Calculated properties

Compound & Symmetry & System & Theory & Result & measured \\
\hline
KCdBi & P4/nmm & - & r2SCAN meta-GGA & lowest ω$_{opt}$(Γ) (< 0 if imaginary) 26.68 cm⁻¹ & - \\
NbP & I41md & -2% biaxial strain in the (110) plane & PET-OMat-S (machine-learned potential) & lowest ω$_{opt}$(Γ) (< 0 if imaginary) 181.8 cm⁻¹ & - \\
FeNi$_{9}$Pt$_{2}$ & Cmmm & - & SevenNet-0 (machine-learned potential) & lowest ω$_{opt}$(Γ) (< 0 if imaginary) 59.29 cm⁻¹ & - \\
C$_{2}$CaK$_{2}$O$_{6}$ & R-3m & - & DFT (PBEsol) & lowest ω$_{opt}$(Γ) (< 0 if imaginary) 66.44 cm⁻¹; average ε$_{∞}$ 2.612; long-wavelength refractive index n$_{∞}$ averaged over polarisation directions 1.616; signed birefringence (n$_{ε}$ − n$_{ω}$) -0.178 & refractive index = 1.605 (at 589 nm, in the basal plane) \\